With r²SCAN, we obtain for Se on the Te site (site 2 of 3) in ordered ZnS₀.₅Te₀.₅ (space group Cm, #8) (1 in 9) a cell parameter a of 7.018 Å, a b of 4.052 Å, a unit cell dimension c of 20.06 Å, a ⟨d⟩ from the doped site to its 4 NNs of 2.440 Å and a change in cell volume per atom of -1.397 %.

Calculations on a neutral Se vacancy (next to 1 Y) in CaYSe₂F (space group P4/nmm, #129) (30-atom cell, from the pure elements) with SevenNet-0 (machine-learned potential) yield a formation enthalpy of 1.79 eV.

With HISS, we obtain for Rb₃K₂CuAs₂ (space group R-3m, #166) a bulk modulus of 18 GPa.

With MS0, we obtain for the TiRuSi(100) surface (space group Pnma, #62) (9.0 Å film) (remark: doubtful: it includes the strain energy of another functional's geometry) a surface energy of 2.88 J/m^2.

Calculations on cubic calcium fluoride with HSE yield a calculated largest spacing between adjacent energy levels near the Fermi level of 9.450 eV and a calculated E_LUMO − E_HOMO of 9.450 eV. In the lab, it shows a band gap of 12.0 eV.

Calculations on neutral antisite As on the S sublattice in a sheet of SiAsS (36-atom cell) with HSE (remark: doubtful) yield a valence band maximum below the vacuum level of 6.06 eV.

With GGA-PBEsol, we obtain for the RuFe₂Al₃(110) surface (space group P4/mmm, #123) (4.1 Å film) a mean nearest-neighbor separation of 2.496 Å, a film thickness (nucleus to nucleus) of 2.820 Å and a separation of the closest pair of atoms of 2.486 Å.

Calculations on neutral H at an interstitial site in ordered WS₁.₅Se₀.₅ (space group P3m1, #156) (24-atom cell) with r2SCAN+D3(BJ) (remark: doubtful) yield a calculated largest spacing between adjacent energy levels near the Fermi level of 0.638 eV.

With GGA-PBEsol, we obtain for the (001) surface of sodium iron trifluoride (NaFeF₃) (space group Pnma, #62) (8.1 Å film) a surface energy of 0.46 J/m^2.

With r²SCAN, we obtain for Cd on the Zn site (site 1 of 3) in 6H-zinc sulfide (1 in 24) a cell parameter a of 3.824 Å, a unit cell dimension c of 18.76 Å, a ⟨d⟩ from the doped site to its 4 NNs of 2.488 Å and a change in cell volume per atom of 1.131 %.

Calculations on a neutral Ga vacancy (12-fold site) in IrGa₂ (space group P-62m, #189) (27-atom cell, Ga-rich) with r²SCAN yield a formation enthalpy of 1.14 eV.

With GGA-PBEsol, we obtain for Sn on the Bi site in Gd₃Au₃Bi₄ (space group I-43d, #220) (1 in 16) a largest atomic spin magnetic moment of 6.937 Bohr magnetons.